DFT results

rev-vdW-DF2 gives ordered W0.25Mo0.75Te2 [Imm2, no. 44] (biaxially strained by +3% in the (010) plane) (remark: doubtful) an energy relative to the unstrained cell of 19.93 meV/atom.
PET-MAD-S 1.6 (machine-learned potential) gives In3Al2NSb4 [R3m] a lowest optical phonon at the zone centre (negative if imaginary) of -210.1 cm⁻¹.
revPBE gives ordered NiSe0.5Te0.5 [P-6m2, no. 187] a volume of 17 Å³ per atom.
PBEsol predicts that KNbO3 [Pm-3m] has a formation energy of -2.6 eV per atom. In the lab, KNbO3 (orthorhombic perovskite, Amm2) shows a formation enthalpy of -1336 kJ/mol, or -2.769 eV/atom (powder, 298 K, oxide melt solution calorimetry with thermochemical cycle).
non-SCC DFTB (tight binding) predicts that α-cristobalite SiO2 [P41212] (at 3 GPa) has a volume of 11 Å³ per atom. When SiO2 (P41212) at ambient pressure is measured, the volume is 14.27 Å³/atom (296 K, diffraction).
PBE predicts that Li2O6PTa [P4/m, no. 83] (at 8 GPa) has a change in volume of -3.945 %.
r2SCAN gives ordered Ge0.5SiSn0.5C [P3m1, no. 156] (uniaxially strained by +0.8% along [11-20]) a density of states within about 0.4 eV of the Fermi level of 0.092 states/eV per atom, an energy relative to the unstrained cell of 0.506 meV/atom and a uniaxial stress, positive in tension of 1.369 GPa.
AM05 predicts that hcp Fe (uniaxial strain ∥ [11-20]: +3%, transverse dimensions constant) (remark: doubtful) has a density of states within about 0.2 eV of the Fermi level of 1.295 states/eV per atom and a mean Fermi velocity of 3.479 10⁵ m/s.
PET-MAD-S 1.6 (machine-learned potential) predicts that PtSi [Pm-3m] (at 12 GPa) has an enthalpy relative to the Pnma structure of 479.4 meV/atom.
MACE-MPA-0+D3(BJ) (machine-learned potential) gives S5Se3Sn3Ti [Pm, no. 6] a volume of 22 Å³ per atom.
PBE predicts that AgAuPd6Sn4 [P-3m1, no. 164] (at 3 GPa) has a change in volume of -2.326 %.
r2SCAN gives ordered CdSe0.25Te0.75 [Cm, no. 8] (+2.4% equibiaxial strain in (100), other strain components zero) a mean distance to the nearest neighbour of 2.794 Å, a shortest distance from Te to its first shell of neighbours of 2.846 Å and a longest distance from Te to its first shell of neighbours of 2.907 Å.
HSE06 predicts that As2Pt [C2/c, no. 15] has a computed band gap of 1.0 eV. Measurements on As2Pt (Pa-3) find a band gap of 0.8 eV (thermal gap).
PBEsol gives cubic perovskite O3PbSn (remark: doubtful) a hole mass (harmonic mean over directions) of 1.409 m_e.
PBE+U predicts that AgMnNa3O3 [Cc, no. 9] has a volume of 17 Å³ per atom.
CHGNet 0.3.0 (machine-learned potential) gives Cu2O4Zn [I41/amd, no. 141] (biaxially strained by +2% in the (110) plane) an energy relative to the unstrained cell of 0.586 meV/atom and a mean in-plane stress, positive in tension of 0.303 GPa.
PBEsol+U predicts that O6Pb2SnTi [P4mm, no. 99] has a volume of 13 Å³ per atom.
PBE predicts that Pb2ZrTiO6 [Amm2] has a volume of 14 Å³ per atom.
GLLB-SC gives AgCuO [Cmcm, no. 63] a hole mass (harmonic mean over directions) of 1.034 m_e.
MACE-MPA-0 (machine-learned potential) gives AsIPbZn [Pmm2, no. 25] a volume of 36 Å³ per atom.
PBE gives AuCrS2 [P-3m1, no. 164] a volume of 17 Å³ per atom. In experiments on AuCrS2 (R3m), the volume is 18.78 Å³/atom (diffraction).
PBEsol predicts that B2 GaNi has a bulk modulus of 177 GPa.
PBEsol predicts that HfZrO4 [I41/a] (remark: doubtful: it includes the strain energy of another functional's geometry) has an energy relative to the P4/mmm structure of -19.58 meV/atom.
PBE predicts that antiperovskite BPbSc3 has a volume of 21 Å³ per atom. Experimentally, it has a volume of 19.75 Å³/atom (diffraction).